Simulation summary

TaMoIr2 in Pmmm
functional: r²SCAN
lattice constant a: 2.810 Å
cell parameter along the b axis: 3.890 Å
unit-cell parameter c: 5.591 Å
mass density: 17.97 g/cc
mean distance to the closest neighbouring atom: 2.753 Å

TiCrIr6 in P4/mmm
functional: r²SCAN
lattice constant a: 5.413 Å
unit-cell parameter c: 3.831 Å
mass density: 18.54 g/cc
mean distance to the closest neighbouring atom: 2.682 Å
average bond length from Ir to its 12 closest atoms: 2.707 Å

TaMoRu3Pt3 in P-6m2
functional: r²SCAN
lattice constant a: 5.549 Å
unit-cell parameter c: 4.415 Å
mass density: 16.44 g/cc
mean distance to the closest neighbouring atom: 2.724 Å

B1 CaO, ε_biax = -1% in the (111) plane
functional: r²SCAN
lattice constant a: 4.787 Å
mass density: 3.397 g/cc
mean distance to the closest neighbouring atom: 2.393 Å
minimum first-shell coordination distance d_min of Ca: 2.393 Å
maximum first-shell bond length around calcium: 2.393 Å
(111) out-of-plane strain: 0.584 %
observed: unstrained CaO (Fm-3m): density 3.3 g/cm³ (298 K); unstrained CaO (face-centred cubic, Fm-3m): a = 4.81 Å

ZnSiN2 in I-42d, at 3 GPa
functional: r²SCAN
lattice constant a: 4.424 Å
unit-cell parameter c: 8.264 Å
mass density: 4.988 g/cc
mean distance to the closest neighbouring atom: 1.813 Å
minimum first-shell coordination distance d_min of Si: 1.740 Å
maximum first-shell bond length around silicon: 1.740 Å

delafossite RhPdO2
functional: r²SCAN
lattice constant a: 3.035 Å
unit-cell parameter c: 18.10 Å
mass density: 8.329 g/cc
mean distance to the closest neighbouring atom: 2.005 Å
average bond length from Pd to its 2 closest atoms: 1.997 Å
observed: a = 3.021, c = 18.083 Å (powder X-ray diffraction)

Cu2ZnSnS2Te2 in Fmm2, 8 GPa
functional: r²SCAN
lattice constant a: 7.780 Å
cell parameter along the b axis: 7.989 Å
unit-cell parameter c: 11.16 Å
mass density: 6.038 g/cc
mean distance to the closest neighbouring atom: 2.333 Å
minimum first-shell coordination distance d_min of Zn: 2.296 Å

KRbLaYTe4 in P2/m, ε_biax = -1.6% in the (001) plane
functional: HSE06
lattice constant a: 7.858 Å
cell parameter along the b axis: 4.537 Å
unit-cell parameter c: 8.888 Å
mass density: 4.731 g/cc
mean distance to the closest neighbouring atom: 3.247 Å
minimum first-shell coordination distance d_min of La: 3.199 Å

SrRu2Ge2 in I4/mmm
functional: r²SCAN
lattice constant a: 4.320 Å
unit-cell parameter c: 10.33 Å
mass density: 7.497 g/cc
mean distance to the closest neighbouring atom: 2.617 Å
average bond length from Ge to its 4 closest atoms: 2.429 Å

2H-SnS2
functional: r2SCAN+rVV10
lattice constant a: 3.662 Å
unit-cell parameter c: 5.957 Å
mass density: 4.389 g/cc
mean distance to the closest neighbouring atom: 2.572 Å
observed: a = 3.65, c = 5.9 Å (1T layered), density 4.49 g/cm³

Ba2Ca2As2O in I4/mmm
functional: r²SCAN
lattice constant a: 4.711 Å
unit-cell parameter c: 17.00 Å
mass density: 4.582 g/cc
mean distance to the closest neighbouring atom: 2.735 Å

AlCl3 in R-3, 4.5 GPa
functional: HSE06+D3
lattice constant a: 5.761 Å
unit-cell parameter c: 16.33 Å
mass density: 2.830 g/cc
mean distance to the closest neighbouring atom: 2.286 Å
minimum first-shell coordination distance d_min of Cl: 2.286 Å
maximum first-shell bond length around chlorine: 2.288 Å
observed: AlCl3 (C2/m) at ambient pressure: density 2.44 g/cm³ (288 to 298 K)